DFT results

Calculations on Pb5S2Br6 (space group #12) with r2SCAN+rVV10 yield a V/N of 31.1 Å3/atom.
Calculations on La16Pd31B32C16Bi (space group #121) with r2SCAN meta-GGA yield a V/N of 13.6 Å3/atom.
Experiment gives Gd2O3 (Ia-3) a volume of 15.70 Å³/atom (diffraction). Calculations on hexagonal gadolinium oxide with r2SCAN meta-GGA yield a V/N of 14.2 Å3/atom.
Calculations on Ta7Mo5 (space group #65) with r2SCAN meta-GGA yield a V/N of 16.9 Å3/atom.
With r2SCAN+D4, we obtain for La4N3 (space group R-3m) a V/N of 21.8 Å3/atom.
With r2SCAN meta-GGA, we obtain for Mn2AlSi (space group I4/mmm) a V/N of 12.9 Å3/atom.
With r2SCAN meta-GGA, we obtain for DyPd4As3 (space group #123) a V/N of 17.9 Å3/atom.
Calculations on KPdSn2 (space group #63) with r2SCAN meta-GGA yield a V/N of 27.4 Å3/atom.
Calculations on Hf4BC3 (space group Pm-3m) (no spin) with r2SCAN meta-GGA yield a V/N of 12.8 Å3/atom.
With r2SCAN+U, we obtain for Na2CeMnO4 (space group #10) a V/N of 13.2 Å3/atom.
Calculations on NdAu2Sn (space group #194) with r2SCAN meta-GGA yield a V/N of 23.2 Å3/atom.
With r2SCAN meta-GGA, we obtain for ZrFe3 (space group #194) a V/N of 14.3 Å3/atom.
Calculations on Cd3BeTe4 (space group #215) with r2SCAN meta-GGA yield a V/N of 31.7 Å3/atom.
With r2SCAN meta-GGA, we obtain for Ba6Y2Al4O15 (space group #13) a V/N of 15.7 Å3/atom.
Calculations on Sc3Ga5O12 (space group #2) with r2SCAN meta-GGA yield a V/N of 11.4 Å3/atom.
Calculations on Bi5S7 (space group C2/m) with r2SCAN+rVV10 yield a V/N of 25.7 Å3/atom.
With r2SCAN meta-GGA, we obtain for Gd2Hg (space group #139) a V/N of 28.6 Å3/atom.
Calculations on HfTaC2 (space group #59) (treated as non-magnetic) with r2SCAN meta-GGA yield a V/N of 11.7 Å3/atom.
With HSE06 hybrid DFT, we obtain for LaMn3Rh4O12 (space group R-3) a V/N of 10.5 Å3/atom.
Calculations on Nb4InC2 (space group #63) with r2SCAN meta-GGA yield a V/N of 14.9 Å3/atom.
With r2SCAN meta-GGA, we obtain for AgCu2PS4 (space group #31) a V/N of 18.5 Å3/atom.
With r2SCAN0, we obtain for Ca7Mg(O2)8 (space group #1) a V/N of 11.9 Å3/atom.
With r2SCAN meta-GGA, we obtain for Mn6Co5Ge (space group #44) a V/N of 12.0 Å3/atom.
Calculations on Ni3In6Pb (space group #59) with r2SCAN meta-GGA yield a V/N of 20.1 Å3/atom.